Calculated properties

MgNi₃H₄ in Pm3̄m was studied in r2SCAN meta-GGA, where its magnetic moment equals 0.00 μ_B/atom.

Tl3ScF6 in P21/c was studied in PBE0, where its calculated lowest direct bandgap equals 6.04 eV, its calculated E_g (with SOC) equals 5.70 eV, its calculated density equals 6.43 g cm⁻³ and its energy relative to competing phases equals -4 meV atom⁻¹.

Within r2SCAN+D4, AuTeBr₈ in P1̄ is found to have an atomic volume of 33.6 Å³ per atom. When it is measured, the volume is 33.77 Å³/atom (diffraction).

Within r2SCAN meta-GGA, CsRbTaSbO6 in C2/m is found to have a magnetic moment of 0.00 μ_B/atom.

Cs₂Sn₂Se₂S₃ in C2/c was studied in r2SCAN+rVV10, where its formation energy equals -0.92 eV atom⁻¹.

Mn₄SbTe₃ in P6₃/mmc was studied in r2SCAN meta-GGA, where its calculated density equals 6.38 g cm⁻³, its energy of cohesion equals 3.19 eV atom⁻¹ and its electronic density of states at the Fermi level N(E_F) equals 0.37 per eV per atom.

Within HSE06 with spin-orbit coupling, Cs₂RbPtAu in P3m1 is found to have a spin splitting at the bottom of the conduction band with the HSE06 hybrid functional of 1 meV, a HSE06 Rashba coefficient α_R at the CBM of 0.16 eV Å, a fraction of the CBM spin texture along a single axis (HSE06) of 61 % and a HSE06 overall share of conduction-band-edge spins along a single axis of 46 %.

YbTaO in P4/nmm was studied in DFT (PBE), where its magnetic moment equals 0.00 μ_B/atom.